compound & space group & expt. & functional & remark & result \\
\hline
Rb$_3$PbMg$_2$Cl$_9$ & P$\bar{3}$m1, trigonal & - & r2SCAN+rVV10 & - & mean Rb Bader volume 29.6 Å^3; mean Pb Bader volume 22.1 Å^3; mean Mg Bader volume 5.5 Å^3; mean Cl Bader volume 32.7 Å^3 \\
C$_4$H$_6$ClN$_3$O$_4$ & P2$_1$/c, monoclinic & - & r2SCAN+rVV10 & - & formation energy per atom -0.18 eV per atom \\
CoSn3 & I41/acd & - & r2SCAN & - & Co 3d partial density of states at the Fermi level per eV per Co atom 0.55; Sn 5s partial density of states at the Fermi level per eV per Sn atom 0.047; Sn 5p partial density of states at the Fermi level per eV per Sn atom 0.16 \\
Y2GaSi2 & P4/mbm & - & r2SCAN & - & ρλ product along the least favorable axis 21.9 ×10⁻¹⁶ Ω m² \\
LiCm(CO$_3$)$_2$ & C2/c, monoclinic & - & r2SCAN & - & mean atomic volume 10.8 Å3/atom \\
RbLiCdO$_2$ & C2/m, monoclinic & - & r2SCAN shifted to the HSE06 gap & - & refractive index at 15° from [001] at a wavelength of 589 nm 1.85; b-axis refractive index at 589 nm 1.97; RI at 589 nm (vibration direction 26° from a) 1.98 \\
Ni$_3$Sn$_5$Sb & P2/m, monoclinic & - & r2SCAN & - & nearest-neighbour bond length d(Ni–Sb) 2.52 Å; nearest-neighbour bond length d(Ni–Sn) 2.55 Å \\
C$_{16}$H$_{18}$NO$_3$P & P$\bar{1}$, triclinic & - & r2SCAN+rVV10 & - & m$_e$* at 14° from a 4.0 m_0; electron effective mass m* along a direction tilted 16° from the reciprocal axis b* 11 m_0 \\
Ti$_9$ZnAl$_2$ & P4/mmm, tetragonal & - & r2SCAN & metallic, and in good metals electrons carry most of the heat & bulk modulus divided by modulus of rigidity 1.68; longitudinal sound velocity 6.49 km s⁻¹; transverse acoustic velocity 3.74 km s⁻¹; average speed of sound 4.15 km s⁻¹; T$_D$ 486 K; κ$_L$,min 1.2 W/(m·K) \\
BaCu$_2$Au$_3$ & P6/mmm, hexagonal & - & r2SCAN & - & ε$_1$ at 633 nm -7.1; imaginary permittivity ε″ at 633 nm 7.5 \\
Mn$_3$Ir$_5$ & Cmmm, orthorhombic & - & r2SCAN & - & Mn 3d partial density of states at the Fermi level per eV per Mn atom 0.44; Ir 5d partial density of states at the Fermi level per eV per Ir atom 0.89 \\
MgIn$_2$S$_4$ (magnesium thioindate) & Pnma, orthorhombic & MgIn2S4 (Fd-3m): volume 21.80 Å³/atom (diffraction) & r2SCAN & - & mean atomic volume 22.5 Å3/atom \\
RaAuF$_6$ & P$\bar{1}$, triclinic & - & r2SCAN & - & electron effective mass at 4° from [110] 16 m_0; electron effective mass at 9° from [1$\bar{1}$1] 30 m_0 \\
Ca2Zn3Ge & Pmc21 & - & r2SCAN & - & L* 80; a* value -2; b* (CIELAB color) 0.00; chroma (C*$_{ab}$) 2 \\
ZnFeSnF$_6$ & C2, monoclinic & - & HSE06 & - & theoretical band-gap energy 3.38 eV \\
Ba$_2$SrOsO$_6$ & I4/m, tetragonal & - & r2SCAN & - & Ba 5d partial density of states at the Fermi level per eV per Ba atom 0.087; Sr 4d partial density of states at the Fermi level per eV per Sr atom 0.10; Os 5d partial density of states at the Fermi level per eV per Os atom 1.75; O 2p partial density of states at the Fermi level per eV per O atom 0.28 \\
TlScI$_4$ & C2/m, monoclinic & - & r2SCAN+rVV10 & - & CBM effective mass 1.20 m_0 \\
Sr$_2$CaTeO$_6$ & Fm$\bar{3}$m, cubic & - & r2SCAN & - & CBM effective mass 0.44 m_0 \\
CaPdIO$_6$ & P$\bar{3}$1c, trigonal & - & r2SCAN & - & mean Ca Bader volume 12.4 Å^3; mean Pd Bader volume 12.8 Å^3; mean I Bader volume 8.6 Å^3; mean O Bader volume 14.2 Å^3 \\
BiNb6Te8 & P-3 & - & r2SCAN & - & Te 5s electron count per atom (filled states) 1.7; occupied Te 5s band centre relative to E$_F$ -11.96 eV; Te 5p electron count per atom (filled states) 4.2; occupied Te 5p band centre relative to E$_F$ -3.71 eV \\
Ti$_3$Mn$_2$Al$_3$ & Immm, orthorhombic & - & r2SCAN with spin–orbit coupling & - & μ₀M_spin 0.10 T \\
Cm5Tc2O12 & C2/m & - & HSE06 & - & theoretical smallest valence-to-conduction band separation at the same k-point 1.21 eV \\
RaAl$_2$Sb$_2$O$_7$ & R32, rhombohedral & - & r2SCAN & - & splitting of the top two valence bands 0.57 eV \\
MgHfPt$_2$ & P4/mmm, tetragonal & - & r2SCAN & - & absorption cross section per unit volume of a small sphere in water from 400 to 700 nm 27 μm²/μm³; absorption cross section per unit volume of a small sphere in water from 700 to 1350 nm 5.6 μm²/μm³ \\
CaCo2SbN & Cmcm & - & r2SCAN & - & mean Bader charge on calcium atoms 1.46 e; mean Bader charge on cobalt atoms 0.16 e; mean Bader charge on antimony atoms -0.39 e; mean Bader charge on nitrogen atoms -1.39 e \\
AcAg2BSe4 & I222 & - & r2SCAN & - & magnitude of C$_Q$(B) 0.223 MHz; maximum boron nuclear quadrupole resonance (NQR) frequency 0.115 MHz; EFG tensor eigenvalue V$_{zz}$ for Se 19.3 ×10²¹ V/m²; asymmetry parameter of the electric field gradient at Se 0.70 \\
Cs2SBr6 & Fm-3m & - & r2SCAN+rVV10 & - & EFG tensor eigenvalue V$_{zz}$ for Cs 0.00 ×10²¹ V/m²; EFG tensor eigenvalue V$_{zz}$ for S 0.00 ×10²¹ V/m²; EFG tensor eigenvalue V$_{zz}$ for Br 53.9 ×10²¹ V/m²; asymmetry parameter of the electric field gradient at Br 0.00; magnitude of C$_Q$(Br) 402 MHz; maximum bromine nuclear quadrupole resonance (NQR) frequency 201 MHz \\
MnInTeO$_6$ & Pc, monoclinic & - & r2SCAN+U & - & elastic tensor component C$_{11}$ 213 GPa; elastic tensor component C$_{12}$ 135 GPa; elastic tensor component C$_{13}$ 149 GPa; elastic tensor component C$_{22}$ 209 GPa; elastic tensor component C$_{23}$ 146 GPa; elastic tensor component C$_{33}$ 357 GPa \\
Pd$_7$Pt$_3$Cu$_2$ & P2/m, monoclinic & - & r2SCAN & - & mean atomic volume 14.7 Å3/atom \\
NaCuPd$_2$F$_8$ & P$\bar{1}$, triclinic & - & r2SCAN shifted to the HSE06 gap & - & theoretical blueshift of the absorption onset from the bandgap 0.03 eV; absorption threshold for vertical transitions at α = 10 μm⁻¹ 1.02 eV; direct contribution to the absorption coefficient at 589 nm 13 per μm; theoretical maximum power conversion efficiency of a 0.5 μm thick solar cell from direct absorption 30.2 % \\
K2Tl2PtO6 & C2/m & - & r2SCAN & - & elastic tensor component C$_{44}$ 15.5 GPa; elastic tensor component C$_{55}$ 23.3 GPa; elastic tensor component C$_{66}$ 48.7 GPa; elastic tensor component C$_{15}$ -5.7 GPa; elastic tensor component C$_{25}$ -0.9 GPa; elastic tensor component C$_{35}$ -6.6 GPa \\
YScNb$_2$Ge$_2$ & P4mm, tetragonal & - & r2SCAN & - & EFG tensor eigenvalue V$_{zz}$ for Y -4.93 ×10²¹ V/m²; asymmetry parameter of the electric field gradient at Y 0.00; EFG tensor eigenvalue V$_{zz}$ for Sc -1.75 ×10²¹ V/m²; asymmetry parameter of the electric field gradient at Sc 0.00; magnitude of C$_Q$(Sc) 9.32 MHz; maximum scandium nuclear quadrupole resonance (NQR) frequency 2.00 MHz \\